Computed values

When antiperovskite InLu3N [#221] is calculated with DFT (PBE) (remark: without LO-TO splitting), the maximum zone-center phonon frequency (no LO-TO splitting) is 420 cm⁻¹.
When InTe [#225] (at 2 GPa) is calculated with PBEsol+D3 (remark: without LO-TO splitting), the maximum zone-center phonon frequency (no LO-TO splitting) is 104 cm⁻¹.
When hexagonal BN (+1.12% shear strain between [1-100] and [11-20]) is calculated with rev-vdW-DF2 (remark: without LO-TO splitting), the maximum zone-center phonon frequency (no LO-TO splitting) is 1353 cm⁻¹. In experiments on unstrained BN (hexagonal, AA' stacking, P63/mmc), the highest zone-centre phonon is 1366 cm⁻¹ (Raman spectroscopy).
When Al2AsSb [#156] (+2% uniaxial strain along [1-100], other dimensions held) is calculated with PET-OMAD-S+D3(BJ) (machine-learned potential) (remark: without LO-TO splitting), the maximum zone-center phonon frequency (no LO-TO splitting) is 356 cm⁻¹.
When β-Li3Sb (+1.2% biaxial strain in the (111) plane) is calculated with DFT (PBE) (remark: without LO-TO splitting), the maximum zone-center phonon frequency (no LO-TO splitting) is 333 cm⁻¹.
We ran DFT (PBEsol) on ZnMg5Se6 [#123] (remark: without LO-TO splitting) and found that its maximum zone-center phonon frequency (no LO-TO splitting) is 273 cm⁻¹.
We ran CHGNet 0.3.0 (machine-learned potential) on SnNiPF [P4/mmm] (remark: without LO-TO splitting) and found that its maximum zone-center phonon frequency (no LO-TO splitting) is 330 cm⁻¹.
We ran DFT (PBE) on NbAlBa2O6 [#225] (remark: without LO-TO splitting) and found that its maximum zone-center phonon frequency (no LO-TO splitting) is 729 cm⁻¹.